DFT results

Al3Pt2Ru2Ti in P4mm, tetragonal by PET-OMat-S (machine-learned potential) => volume 14.4 Å³ per atom
MnPd9Au2 in P4/mmm by HSE06 (remark: doubtful) => spin polarisation near the Fermi level -40.52 %
CoFeHfSi2 in I-4m2, tetragonal, neutral cobalt-on-iron antisite defect, 25 atoms per supercell, pure elements as reference by PBEsol => formation energy -0.30 eV
ordered CdS0.5Se0.5 in I41/amd, tetragonal, (110) face, film thickness 3.9 Å by HSE06 (remark: doubtful: this k-mesh is coarse for a metal) => electron affinity 4.00 eV
Tl2ReCl6 in Fm-3m, (111) surface, 5.6 Å film by r²SCAN (remark: not the ground state) => largest spin moment on one atom 2.042 μB
BaCoO8Te2 in C2/m, monoclinic, (100) face, film thickness 12.7 Å by PBEsol => net magnetic moment 0.25 μB per atom
tetragonal InTe in I4/mcm by HSE06 => calculated band gap 0.34 eV [measured: band gap = 0.22 eV (polycrystal, optical absorption)]
Ba3Fe2LaO9 in P-3m1, trigonal, neutral vacancy on the iron sublattice, 30 atoms per supercell, pure elements as reference by MS0 (remark: doubtful: it includes the strain energy of another functional's geometry) => formation energy 6.78 eV
GaPSbSr2 in P21/m, monoclinic, (010) face, film thickness 8.8 Å by PBEsol => surface energy 0.58 J/m²
In4Al3P4As3 in P1, neutral P-on-Al antisite (next to 4 P), 28-atom cell by HSE06 => calculated widest gap near the Fermi level 0.571 eV, calculated gap between filled and empty levels 0.571 eV
MoSi4Ti5 in P4/m, tetragonal by SCAN => density of states within about 0.4 eV of the Fermi level 0.530 states/eV per atom
FeHfP in Pnma, orthorhombic, (100) face, film thickness 12.4 Å by HSE06 => density of states within about 0.2 eV of the Fermi level 0.506 states/eV per atom